Simulation summary

## LaIr2Si2 (space group I4/mmm)
PBEsol results
mass density: 11.17 g/cm3
mean NN distance: 2.562 Å
a-axis length: 4.100 Å
lattice parameter c: 10.25 Å
⟨d⟩ from the Ir site to its 4 NNs: 2.408 Å
expt.: a = 4.111, c = 10.3 Å (ThCr2Si2-type (low-temperature polymorph), 300 K, powder XRD)

## SbAlN2 (space group R-3m)
PBEsol results
mass density: 6.337 g/cm3
mean NN distance: 2.185 Å
a-axis length: 3.126 Å
lattice parameter c: 16.42 Å
⟨d⟩ from the Sb site to its 6 NNs: 2.465 Å

## ordered Na0.5Li0.5Cl (space group P4/mmm)
r2SCAN results
mass density: 2.144 g/cm3
mean NN distance: 2.692 Å
mean nearest-neighbour (NN) distance of sodium for a coordination number of 6: 2.693 Å
mean nearest-neighbour (NN) distance of lithium for a coordination number of 6: 2.693 Å

## K4I3Br (space group Pm-3m)
PBEsol results
mass density: 3.093 g/cm3
mean NN distance: 3.459 Å
a-axis length: 6.919 Å
mean nearest-neighbour (NN) distance of iodine for a coordination number of 6: 3.459 Å
mean nearest-neighbour (NN) distance of bromine for a coordination number of 6: 3.459 Å

## TiWPtCu (space group P4mm)
r2SCAN results
mass density: 13.77 g/cm3
mean NN distance: 2.644 Å
a-axis length: 3.212 Å
lattice parameter c: 5.732 Å
⟨d⟩ from the Pt site to its 14 NNs: 2.855 Å

## B1 LaAs
PBEsol results
mass density: 6.225 g/cm3
mean NN distance: 3.055 Å
a-axis length: 6.110 Å
⟨d⟩ from the La site to its 6 NNs: 3.055 Å
expt.: a = 6.13 Å (NaCl type (B1))

## antiperovskite Ni3CdN, under biaxial strain of +2% in the (001) plane
PBEsol results
mass density: 8.969 g/cm3
mean NN distance: 2.059 Å
minimum first-shell coordination distance d_min of N: 1.867 Å
longest N bond length in the first coordination shell: 1.936 Å
(001) out-of-plane strain: -1.669 %

## SrCdO2 (space group P4/mmm)
PBEsol results
mass density: 6.444 g/cm3
mean NN distance: 2.451 Å
mean nearest-neighbour (NN) distance of cadmium for a coordination number of 6: 2.463 Å
mean nearest-neighbour (NN) distance of strontium for a coordination number of 6: 2.463 Å